Calculated properties

With PET-MAD-S 1.6 (machine-learned potential), we obtain for C2Mo3 (space group P6_3/mmc) an atomic volume of 12.2 A^3/atom. Calculations on delafossite CuInO2 (space group R-3m) with PBE yield an atomic volume of 14.3 A^3/atom. In experiments on it, the volume is 13.60 Å³/atom (diffraction). With SevenNet-l3i5 (machine-learned potential), we obtain for GeSi3O8 (space group C2/m) (+2% uniaxial strain along [001]) an atomic volume of 8.5 A^3/atom. With PBEsol, we obtain for tungsten triselenide (WSe3) (space group P2_1/c) an atomic volume of 22.5 A^3/atom. With vdW-DF-cx, we obtain for AlBN2 (space group Amm2) an atomic volume of 10.2 A^3/atom. Calculations on iron palladium (FePd) (space group Pm-3m) (P = 1.5 GPa) with EAM (force field) (remark: not the ground state) yield an atomic volume of 13.0 A^3/atom. With PBE, we obtain for MoW2 (space group P-3m1) ((0001) biaxial strain, ε = +3%) an atomic volume of 16.5 A^3/atom. With rev-vdW-DF2, we obtain for Pb3SnO4 (space group P4mm) an atomic volume of 19.9 A^3/atom. With CHGNet 0.3.0+D3(BJ) (machine-learned potential), we obtain for In2Ga2AlN5 (space group C2221) (-0.5% uniaxial strain along [010]) an atomic volume of 12.8 A^3/atom. Calculations on CoNiSi4 (space group P4/mmm) ((001) biaxial strain, ε = +1%) with PET-MAD-S 1.6 (machine-learned potential) yield an atomic volume of 12.8 A^3/atom. With PW91, we obtain for Ag2AuSn (space group Pmm2) an atomic volume of 19.6 A^3/atom. With PBEsol, we obtain for rock-salt rubidium bromide ((001) biaxial strain, ε = +1%) an atomic volume of 40.8 A^3/atom. Experimentally, unstrained RbBr (Fm-3m) has a volume of 40.65 Å³/atom (diffraction). With r2SCAN, we obtain for Hf2O8TiV (space group Cm) (-2.25% [001] uniaxial strain) an atomic volume of 13.0 A^3/atom. With PET-MAD-S 1.6 (machine-learned potential), we obtain for CPV2 (space group P4/mmm) an atomic volume of 11.5 A^3/atom. Calculations on sodium bismuth titanate (NaBiTi2O6) (space group R3) with PBE+U yield an atomic volume of 12.2 A^3/atom. With PET-OMat-S (machine-learned potential), we obtain for NiSi2Ti (space group Pmn2_1) an atomic volume of 13.1 A^3/atom. Calculations on NaSb (space group P4/mmm) with PBE+D3 yield an atomic volume of 25.1 A^3/atom. In the lab, NaSb (P21/c) shows a volume of 29.80 Å³/atom (diffraction). Calculations on GeSiV6 (space group Pm-3) (-2.4% [001] uniaxial strain) with SevenNet-l3i5 (machine-learned potential) yield an atomic volume of 13.2 A^3/atom. With PBEsol, we obtain for Cd2O6SnTi (space group R3) ((0001) biaxial strain, ε = +0.8%) an atomic volume of 12.5 A^3/atom. With PBEsol, we obtain for FePdNi2 (space group P4/mmm) an atomic volume of 11.8 A^3/atom. Calculations on BrCdS2Sb (space group C2/m) (-3% [100] uniaxial strain) with PBEsol yield an atomic volume of 23.6 A^3/atom. In experiments on unstrained BrCdS2Sb (C2/m), the volume is 24.56 Å³/atom (293 K, diffraction). Calculations on Al3CuS3Te2 (space group P-62m) with PET-OMAD-S (machine-learned potential) yield an atomic volume of 27.2 A^3/atom. With PBEsol, we obtain for BiMn2O6Sr (space group I4mm) (alternating spin-up and spin-down (101) planes) an atomic volume of 11.3 A^3/atom. Calculations on LuYAl2O6 (space group P-3m1) with PBEsol yield an atomic volume of 11.4 A^3/atom. Calculations on lead zirconate (PbZrO3) (space group P4mm) with rVV10 yield an atomic volume of 15.1 A^3/atom. Measurements on PbZrO3 (Pbam) find a volume of 14.25 Å³/atom (300 K, diffraction). Calculations on InLiO (space group P4/mmm) with WC yield an atomic volume of 13.5 A^3/atom. With r²SCAN+rVV10, we obtain for AlB5N4As2 (space group P3m1) an atomic volume of 11.0 A^3/atom. Calculations on zirconium nitride (ZrN) (space group P6_3/mmc) with PBEsol yield an atomic volume of 11.9 A^3/atom. As measured, ZrN (Fm-3m) has a volume of 11.99 Å³/atom (diffraction). Calculations on L12 Ag3Au with EAM (force field) yield an atomic volume of 16.8 A^3/atom. Calculations on B2CrIr2V (space group P-62m) with PBE yield an atomic volume of 10.9 A^3/atom. Calculations on MnZn (space group Pm-3m) with PBEsol yield an atomic volume of 12.7 A^3/atom. In the lab, it shows a volume of 14.47 Å³/atom (diffraction). With r2SCAN, we obtain for GaIn3Te4 (space group I422) ((001) biaxial strain, ε = +2%) an atomic volume of 33.2 A^3/atom.